Calculated properties

Formula; Symmetry; Case; expt.; Theory; Remark; Result
In2SbGaAlAs5; Cm; -; -; PBEsol; -; maximum phonon frequency at Γ (simulation cell) 341.6 1/cm
HfPdGeSi; Pmn21; -; -; PBEsol; -; density of states N(E) averaged over approximately E_F ± 0.2 eV 0.388 states/eV per atom
W8AlC3; P422; -; -; HSE06; doubtful: the cell and its end members may not have kept one structure; energy of mixing ΔE_mix (reference states: W2Al and W2C, both in space group I4/mcm) 80.71 meV/atom
HfIn2Ga; I-4m2; -; -; PET-OMat-S (machine-learned potential); -; bulk modulus B_0 75 GPa
ScPtP; F-43m; -; -; HSE06; -; theoretical band-gap energy 0.7 eV
Ru2B3; P63/mmc; -; -; LDA; -; density of states N(E) averaged over approximately E_F ± 0.2 eV 0.182 states/eV per atom
Cd2Zn3Se4Te; Imm2; lattice fixed to that of Mg2Zn3Se4Te; -; r²SCAN; without LO-TO splitting; ω_max(Γ) 227 1/cm
CdInGaSe2Te2; C2; -1.2% axial strain in the [001] direction; -; DSH; -; theoretical E_g^dir 2.044 eV
La2PdZnAs2O2; P-4m2; +1.6% axial strain in the [100] direction; -; MACE-MPA-0 (machine-learned potential); without LO-TO splitting; ω_max(Γ) 392 1/cm
MgHfIrAl; F-43m; -; -; PET-OMAD-S (machine-learned potential); -; heat of formation -0.6 eV per atom
AgZn3InS5; P1; -; -; PBEsol; -; mean atomic volume 21 Å³ per atom
Ba2LaNbO6; R-3; -1.6% equibiaxial strain in (0001); -; r²SCAN; -; "unit cell dimension a 6.060 Å; cell parameter along the c axis 15.07 Å; mass per unit volume 6.262 g/cm³; average nearest-neighbour interatomic distance 2.170 Å; shortest Nb–neighbor distance in the first coordination shell 1.996 Å; maximum first-shell Nb–neighbour separation r_max 1.996 Å"
Cs2MoF5; P4/mmm; -; -; evGW0@r2SCAN; not the ground state; theoretical band-gap energy 5.0 eV
LiPdGa2; Fm-3m; -; -; r²SCAN; -; "density of states N(E) averaged over approximately E_F ± 0.2 eV 0.213 states/eV per atom; avg. Fermi velocity v_F 11.22 10⁵ m/s; Drude ħω_p (rms average over x, y and z) 7.210 eV; direction-averaged ρλ 11.52 10⁻¹⁶ Ω m²"
Cd2HgZnTe4; P3m1; -; -; rMS-RPBEl; -; theoretical band-gap energy 0.3 eV
Ta7Pt; I4/mmm; -; -; PBEsol; -; frequency of the lowest Γ-point optical mode (negative values denote imaginary frequencies) 105.1 1/cm
ordered Sn0.125Ge0.875; I-42m; -; -; PBEsol; -; "mass per unit volume 6.673 g/cm³; average nearest-neighbour interatomic distance 2.649 Å; unit cell dimension a 7.338 Å; average bond length from Sn to its 6 closest atoms 2.855 Å; average bond length from Ge to its 6 closest atoms 2.753 Å"
FePdRhGe; F-43m; -; -; PBEsol; -; frequency of the lowest Γ-point optical mode (negative values denote imaginary frequencies) 90.77 1/cm
Ni2CuZn; C2/m; -; -; HSE06; -; magnetic moment 0.4 μB per atom
ZrCdCu; P-6m2; -; -; r2SCAN+rVV10; -; heat of formation -0.1 eV per atom
Al2STeSe; Cc; -; -; PBEsol; -; ε(0) 9
CaScSe2; P4/mmm; -; -; LDA; -; heat of formation -1.9 eV per atom
Ge7C; Pm; -; -; HSE06; -; mean atomic volume 20 Å³ per atom
Hf5S; C2/m; -; -; HSE06; -; heat of formation -0.3 eV per atom
SrBi2TiO6; R3; at 4 gigapascals; -; r2SCAN+D3(BJ); without LO-TO splitting; ω_max(Γ) 660 1/cm
CaLaZn; Cm; -; -; HSE06; -; density of states N(E) averaged over approximately E_F ± 0.4 eV 0.823 states/eV per atom
RbYS2; P-3m1; -; RbYS2 (R-3m): band gap 4.04 eV (doped, band edge in photoluminescence excitation); WC; -; theoretical band-gap energy 2.3 eV
Sn4S2SeTe; C2/m; -; -; PBEsol; -; mean atomic volume 26 Å³ per atom
TaNbPd3; Cmcm; on the lattice of TaNbAu3; -; PBEsol; without LO-TO splitting; ω_max(Γ) 198 1/cm
AgCu2SbTe4; I-42m; at 6 gigapascals; -; r²SCAN; -; density of states N(E) averaged over approximately E_F ± 0.2 eV 0.107 states/eV per atom
CdZn3S3Se; R3m; -; -; SCAN+rVV10; -; theoretical band-gap energy 1.6 eV
Ti5In; P-62m; -; -; r²SCAN; -; heat of formation -0.1 eV per atom